Computed values

With PBEsol, we obtain for MnFe3PtNi (Pmm2) (at 7.5 GPa) (remark: doubtful) an a-axis lattice constant of 2.532 Å, a length of lattice vector b of 3.538 Å, a cell length c of 7.547 Å, a density of 11.70 g/cm^3, a mean nearest-neighbour (NN) spacing of 2.420 Å and a shortest Pt–neighbor distance in the first coordination shell of 2.532 Å.
Calculations on AgAu2In2Sn (R3m, rhombohedral) (-2.4% biaxial strain in the (0001) plane) with r2SCAN yield an a-axis lattice constant of 4.494 Å, a cell length c of 23.33 Å, a density of 10.38 g/cm^3, a mean nearest-neighbour (NN) spacing of 2.774 Å, a shortest Sn–neighbor distance in the first coordination shell of 2.800 Å and a maximum first-shell Sn–neighbour separation r_max of 3.379 Å.
Calculations on rhombohedral lanthanum orthoferrite (+1% uniaxial strain along [11-20]) with r2SCAN (remark: doubtful: the cells may differ in a second way, such as a distortion that only some of them made, so their differences needn't come from the stated change) yield an a-axis lattice constant of 5.569 Å, a cell length c of 13.55 Å, a shortest La–neighbor distance in the first coordination shell of 2.381 Å and a maximum first-shell La–neighbour separation r_max of 3.083 Å.
Calculations on CdZnS2 (P3m1) (-1% biaxial strain in the (0001) plane) with PBEsol yield an a-axis lattice constant of 3.898 Å, a cell length c of 19.75 Å, a density of 4.638 g/cm^3, a mean nearest-neighbour (NN) spacing of 2.378 Å, a shortest S–neighbor distance in the first coordination shell of 2.311 Å and a maximum first-shell S–neighbour separation r_max of 2.508 Å.
Calculations on tantalum mononitride (P63/mmc, hexagonal) (at 1.5 GPa) with r2SCAN yield an a-axis lattice constant of 2.902 Å, a cell length c of 5.895 Å, a density of 15.06 g/cm^3, a mean nearest-neighbour (NN) spacing of 2.232 Å and a Ta-site bond length averaged over the 6 nearest neighbours of 2.232 Å. Experiment gives TaN (P63/mmc) at ambient pressure a = 3.048, c = 4.918 Å (diffraction). Experiment gives TaN (hexagonal, P-62m) at ambient pressure a density of 14.36 g/cm³ (theoretical density).
Calculations on scandium sesquitelluride (Fddd, orthorhombic) (at 0.5 GPa) with HSE06 yield an a-axis lattice constant of 8.264 Å, a length of lattice vector b of 11.66 Å, a cell length c of 24.68 Å, a density of 5.279 g/cm^3, a mean nearest-neighbour (NN) spacing of 2.899 Å and a shortest Sc–neighbor distance in the first coordination shell of 2.895 Å. In experiments on Sc2Te3 (Fddd), a = 8.222, b = 11.629, c = 24.608 Å (298 K, diffraction, on the paper's own axes). In experiments on Sc2Te3 (hexagonal) at ambient pressure, the density is 5.29 g/cm³ (298 K).
With r2SCAN, we obtain for CoAu5 (C2/m) (remark: doubtful: two programs disagree under PBEsol) an a-axis lattice constant of 9.449 Å.
With r2SCAN, we obtain for ordered Ge0.875Si0.125 (Cm, monoclinic) (+2.25% uniaxial strain along [100]) an a-axis lattice constant of 13.52 Å, a length of lattice vector b of 3.984 Å, a cell length c of 6.878 Å, a density of 4.890 g/cm^3, a mean nearest-neighbour (NN) spacing of 2.438 Å and a shortest Si–neighbor distance in the first coordination shell of 2.418 Å.
Calculations on S8Ta5 (C2/m, monoclinic) (+0.8% biaxial strain in the (100) plane) with r²SCAN+D3(BJ) yield an a-axis lattice constant of 25.31 Å, a length of lattice vector b of 3.278 Å, a cell length c of 5.791 Å, a density of 8.213 g/cm^3, a mean nearest-neighbour (NN) spacing of 2.453 Å and a shortest S–neighbor distance in the first coordination shell of 2.427 Å.
Calculations on FePSe (P21/c, monoclinic) (-0.75% uniaxial strain along [001]) with HSE06 yield an a-axis lattice constant of 5.648 Å, a length of lattice vector b of 5.685 Å, a cell length c of 5.679 Å, a density of 6.535 g/cm^3, a mean nearest-neighbour (NN) spacing of 2.267 Å and a shortest P–neighbor distance in the first coordination shell of 2.276 Å. In experiments on unstrained FePSe (arsenopyrite type, P21/c), the density is 6.2 g/cm³ (298 K, X-ray density).
Calculations on niobium disulphide (R-3m, rhombohedral) (-1.2% biaxial strain in the (0001) plane) with r²SCAN+D3(BJ) yield an a-axis lattice constant of 3.330 Å, a cell length c of 18.22 Å, a density of 4.472 g/cm^3, a mean nearest-neighbour (NN) spacing of 2.466 Å, a shortest S–neighbor distance in the first coordination shell of 2.466 Å and a maximum first-shell S–neighbour separation r_max of 2.466 Å. Measurements on unstrained NbS2 (phase not stated) find a density of 4.4 g/cm³.
With r2SCAN, we obtain for Cd3Se3Te2Zn2 (R3m, rhombohedral) (at 2 GPa) an a-axis lattice constant of 3.970 Å, a cell length c of 49.69 Å, a density of 7.052 g/cm^3, a mean nearest-neighbour (NN) spacing of 2.794 Å, a shortest Cd–neighbor distance in the first coordination shell of 2.801 Å and a maximum first-shell Cd–neighbour separation r_max of 2.977 Å.
With PBEsol, we obtain for CsEuTe2 (P63/mmc, hexagonal) (-1.2% uniaxial strain along [0001]) an a-axis lattice constant of 4.623 Å, a cell length c of 17.24 Å, a density of 5.622 g/cm^3, a mean nearest-neighbour (NN) spacing of 3.299 Å, a shortest Cs–neighbor distance in the first coordination shell of 3.757 Å and a maximum first-shell Cs–neighbour separation r_max of 3.757 Å.
Calculations on HfZrAl (P63/mmc) with r2SCAN yield an a-axis lattice constant of 4.857 Å, a cell length c of 5.918 Å, a density of 8.151 g/cm^3 and a mean nearest-neighbour (NN) spacing of 2.856 Å.
Calculations on Zr3AlO (Cmcm) (+0.5% biaxial strain in the (001) plane) with r2SCAN yield an a-axis lattice constant of 3.407 Å, a length of lattice vector b of 11.49 Å, a cell length c of 8.868 Å, a density of 6.061 g/cm^3, a mean nearest-neighbour (NN) spacing of 2.408 Å and a shortest Al–neighbor distance in the first coordination shell of 2.832 Å.
Calculations on HfSe6SnZr (P3m1, trigonal) (at 1.5 GPa) with PBEsol yield an a-axis lattice constant of 4.719 Å, a cell length c of 11.07 Å, a density of 6.708 g/cm^3, a mean nearest-neighbour (NN) spacing of 2.708 Å, a shortest Zr–neighbor distance in the first coordination shell of 2.591 Å and a maximum first-shell Zr–neighbour separation r_max of 2.844 Å.
Calculations on GeLaNi2 (Cmcm, orthorhombic) (+1.6% biaxial strain in the (001) plane) with r2SCAN yield an a-axis lattice constant of 4.147 Å, a length of lattice vector b of 17.63 Å, a cell length c of 3.974 Å, a density of 7.521 g/cm^3, a mean nearest-neighbour (NN) spacing of 2.555 Å and a shortest Ge–neighbor distance in the first coordination shell of 2.365 Å.
Calculations on Hf3TiO8 (P-4m2) with r2SCAN yield an a-axis lattice constant of 3.521 Å, a cell length c of 10.33 Å, a density of 9.227 g/cm^3 and a mean nearest-neighbour (NN) spacing of 2.013 Å.
Calculations on Ba3O6Se (R-3, rhombohedral) with HSE06 yield an a-axis lattice constant of 6.116 Å, a cell length c of 14.53 Å, a density of 6.211 g/cm^3 and a mean nearest-neighbour (NN) spacing of 2.073 Å.
Calculations on Pt2Se3 (R-3m, rhombohedral) with r²SCAN+D3(BJ) yield an a-axis lattice constant of 3.739 Å, a cell length c of 49.89 Å, a density of 10.35 g/cm^3, a mean nearest-neighbour (NN) spacing of 2.483 Å, a shortest Se–neighbor distance in the first coordination shell of 2.437 Å and a maximum first-shell Se–neighbour separation r_max of 2.519 Å.
Calculations on InPS3Se (P1, triclinic) with HSE06 yield an a-axis lattice constant of 5.791 Å, a length of lattice vector b of 5.900 Å, a cell length c of 6.123 Å, a density of 3.391 g/cm^3 and a mean nearest-neighbour (NN) spacing of 2.141 Å.
Calculations on BeCd3S4 (I-42m, tetragonal) with HSE06 yield an a-axis lattice constant of 5.635 Å, a cell length c of 11.14 Å, a density of 4.457 g/cm^3, a mean nearest-neighbour (NN) spacing of 2.287 Å, a shortest S–neighbor distance in the first coordination shell of 2.132 Å and a maximum first-shell S–neighbour separation r_max of 2.132 Å.
With r2SCAN, we obtain for Al5InP3Sb3 (P3m1, trigonal) an a-axis lattice constant of 4.149 Å, a cell length c of 20.58 Å, a density of 3.831 g/cm^3, a mean nearest-neighbour (NN) spacing of 2.487 Å, a shortest In–neighbor distance in the first coordination shell of 2.550 Å and a maximum first-shell In–neighbour separation r_max of 2.707 Å.
Calculations on BaBiFSe2 (P4/nmm, tetragonal) (+1% uniaxial strain along [110]) with HSE06 yield an a-axis lattice constant of 4.277 Å, a cell length c of 14.92 Å, a density of 6.367 g/cm^3, a mean nearest-neighbour (NN) spacing of 2.706 Å, a shortest F–neighbor distance in the first coordination shell of 2.648 Å and a maximum first-shell F–neighbour separation r_max of 2.648 Å.